Simulation summary

| compound | space group | system | theory | remark | result | measured |
|---|---|---|---|---|---|---|
| BiO2 | P4_2/mnm | at a pressure of 2 GPa | LAK | - | calculated bandgap energy 0.00 eV | BiO2 (monoclinic, C2/c) at ambient pressure: optical gap 2.0 eV (powder, UV-Vis diffuse reflectance) |
| ZrTi3Si4 | Pmm2 | - | r²SCAN+rVV10 | - | DOS near E_F (about ±0.2 eV) 0.427 states/eV per atom | - |
| In2GaAlO6 | P-6m2 | - | r2SCAN | without LO-TO splitting | highest optical phonon frequency at Γ 739 cm⁻¹ | - |
| W2MoSi6 | Fmmm | uniaxial strain ∥ [001]: -0.75% | PBEsol | - | E_strained − E_unstrained 1.083 meV atom⁻¹; applied uniaxial stress (σ > 0 for tension) -3.497 GPa | - |
| wurtzite ZnSe | - | biaxial ε_∥ = +1%, (0001) plane | Stillinger-Weber (force field) | - | volume 23.0 Å^3/atom | unstrained ZnSe (P63mc): volume 22.39 Å³/atom (diffraction) |
| Sr2ZrRuO6 | P4/mmm | - | HSE06 | not the ground state | net magnetic moment μ 0.21 Bohr magnetons per atom | - |
| Mg8S4Se3Te | P3m1 | +2.25% biaxial strain in the (0001) plane | PBE | - | volume 26.4 Å^3/atom | - |
| Ca4ZnO5 | I4/mmm | uniaxial strain ∥ [001]: -1.5% | rigid-ion Morse (force field) | - | volume 12.8 Å^3/atom | - |
| Ge8SSe4Te3 | Pm | uniaxial strain ∥ [010]: +3% | rev-vdW-DF2 | - | longest Ge bond length in the first coordination shell 3.096 Å; average Poisson strain -1.067 % | - |
| Mo | P63/mmc | - | PBE | - | DOS near E_F (about ±0.2 eV) 1.320 states/eV per atom; mean Fermi speed 5.088 10⁵ m/s | - |
| TiSiC2 | P6_3mc | [1-100]–[0001] shear strain: +2.25% | PET-OMat-S (machine-learned potential) | - | E_strained − E_unstrained 1.055 meV atom⁻¹; shear stress τ 1.244 GPa | - |
| zinc-blende BP | F-43m | biaxial ε_∥ = +3%, (001) plane | SCAN | - | calculated lowest direct bandgap 3.285 eV | BP (F-43m): smallest direct gap 4.25 eV (film, photo- and electroreflectance) |
| Co3PtGeSi3 | R3 | biaxial ε_∥ = -2.4%, (0001) plane | PET-MAD-S 1.6 (machine-learned potential) | - | E_strained − E_unstrained 9.949 meV atom⁻¹; ⟨σ_∥⟩ (tension positive) -5.982 GPa | - |
| CuP2SbSe6 | P-31c | biaxial ε_∥ = -0.8%, (11-20) plane | PBE0 | - | calculated bandgap energy 2.10 eV | - |
| K2TiWO6 | P4/mmm | - | r2SCAN | - | DOS near E_F (about ±0.2 eV) 0.078 states/eV per atom | - |
| TlCuSnN2 | P-4m2 | - | PET-OMat-S (machine-learned potential) | - | formation enthalpy 0.65 eV per atom | - |